Calculated properties

AgBaCdAlTe4 [P3_1, #144], temperature: 300 by Boltzmann equation in PET-MAD, on a structure that the potential relaxed and DFT didn't → mean ratio of phonon linewidth to phonon frequency at room temperature from the Boltzmann equation with MLIP force constants 8.40 %
monoclinic Co4Al13 [C2/m, #12] by DFT-r2SCAN → formation energy -0.34 eV atom⁻¹
SiSF8 [Cmm2] by BSE on r2SCAN → S K-edge XLD 2.02 Mb, energy of the first S K-edge peak below the conduction band minimum (BSE) 8.0 eV
Zr7NbMo [R3, #146] by DFT-r2SCAN → D_calc 7.01 g/cm3, formation energy with respect to competing phases 66 meV per atom, cohesive energy of the solid 5.72 eV atom⁻¹, D(EF) 0.95 per eV per atom
InAl4Sb5 [I-4] by DD-r2SCANH with spin-orbit coupling → calculated E_gap 1.62 eV
PoTe [Fm-3m, #225] by r2SCAN+rVV10, from the Fermi surface → mean plasma energy ħω_p 11.28 eV
Ag2TiMoO6 [R3, #146] by r2SCAN+U → D_calc 6.47 g/cm3, formation energy with respect to competing phases 78 meV per atom
MgPo [R-3m], (01-15) surface by r2SCAN+rVV10 → surface energy per unit area 0.43 J/m²
Ti3N5 [I4/m, #87] by DFT-r2SCAN → mean atomic volume 10.6 Å³ per atom
Ba4Bi3HgO12 [R-3, #148] by r2SCAN+rVV10 → D_calc 8.19 g/cm3, formation energy with respect to competing phases 8 meV per atom, cohesive energy of the solid 4.52 eV atom⁻¹, D(EF) 0.05 per eV per atom
Ca2Ta2O6F [Fd-3m], (331) surface, another cut by DFT-PBEsol (remark: perhaps lowered by a distortion) → surface energy per unit area 0.74 J/m²
2H-molybdenum ditelluride by DD-RSH-CAM with spin-orbit coupling → calculated E_gap 1.09 eV; vs observed: band gap 1.0 eV (2H)
Ti2NbHgB4 [P-6m2, #187], spin-orbit: if heavy by the bands' velocities (r2SCAN, with PBEsol's spin-orbit correction) → r2SCAN plasma energy including any spin-orbit correction 3.77 eV
Ir6Sn5Bi [P31m, #157] by DFT-r2SCAN → formation energy -0.16 eV atom⁻¹
Na4MgAlAs3 [C2/m, #12], temperature: 300 by Boltzmann equation in PET-MAD, on a structure that the potential relaxed and DFT didn't → direction-averaged lattice thermal conductivity at room temperature from the phonon BTE with a machine-learning interatomic potential 1.09 W/(m K), lattice thermal conductivity along the most conductive direction at room temperature from the Boltzmann transport equation with a machine-learned potential 1.20 W/(m K), lattice thermal conductivity along the least conductive direction at room temperature (BTE, machine-learned potential) 0.91 W/(m K), ratio of κL along the most conductive direction to that along the least conductive at room temperature (Boltzmann transport, ML interatomic potential) 1.32, orientation-averaged phonon thermal conductivity at room temperature excluding phonon-isotope scattering (BTE with MLIP force constants) 1.09 W/(m K), mean ratio of phonon linewidth to phonon frequency at room temperature from the Boltzmann equation with MLIP force constants 5.73 %
CaNi8F24 [R32] by DFT-r2SCAN → D_calc 4.12 g/cm3, formation energy with respect to competing phases 35 meV per atom, cohesive energy of the solid 4.01 eV atom⁻¹, D(EF) 0.18 per eV per atom
LiFe2CrRh2O8 [P4_32_12, #96], temperature: 300, grain: 50 by r2SCAN+U → r2SCAN+U BTE 4ph share of heat-carrying phonon scattering at room temperature 2.9 %, phonon mean free path at 50% cumulative lattice thermal conductivity at room temperature (BTE, r2SCAN+U) 262.8 nm, fraction of bulk lattice thermal conductivity retained at a grain size of 50 nm (300 K, r2SCAN+U) 23 %
nitrogen trifluoride [Pnma, #62], (010) face by r2SCAN+rVV10 → surface energy per unit area 0.09 J/m²
InNb6N3 [P6_3/mmc, #194] by DFT-r2SCAN → formation energy -0.83 eV atom⁻¹
Nb4C3O2 [R-3m, #166] by DFT-r2SCAN → formation energy -1.28 eV atom⁻¹
Li2PdC6 [R-3m] by HSE06, of the electrons alone, at long wavelengths → optical anisotropy Δn 0.245, refractive index n 1.957
Hf4Ni4GaGe2Sb [I-42m, #121] by r2SCAN with the gap of HSE06, with independent particles → k_film(365 nm) 2.48, 365 nm refractive index (RI) of the film 4.25
anatase-type zirconia by DFT-r2SCAN → clamped-ion permittivity ε∞ computed with the r2SCAN functional 4.12; vs observed: ZrO2 (phase not stated): electronic permittivity 4.8 (from refractive index squared)
KPrCdS3 [R3m, #160] by DFT-HSE06 (remark: 4f levels left out) → calculated Eg^dir 3.07 eV, calculated band gap including spin-orbit coupling 3.04 eV